Within vdW-DF-cx, Ca1 Co1 O1 S1 (space group Cmc21) (+4.5% shear strain between [010] and [100]) is found to have a largest spin moment on one atom of 2.087 μB. In the lab, unstrained Ca1 Co1 O1 S1 (P63mc) shows an ordered moment of 2.72 μB (for Co, 8 K, neutron powder diffraction). Within TASK, Br6 Cs2 Mn1 Sr1 (space group Fm-3m) is found to have a largest spin moment on one atom of 4.557 μB. Mn1 Na2 S4 Sn1 (space group I-4) was studied in GGA-PBEsol (remark: doubtful: it relaxed to a cell whose proportions differ from the given one's by over 8%), where its largest spin moment on one atom equals 4.037 μB. Within PBEsol+U, FeCuC5N6O (space group I4mm) (-1.2% biaxial strain in the (001) plane) is found to have a largest spin moment on one atom of 0.731 μB.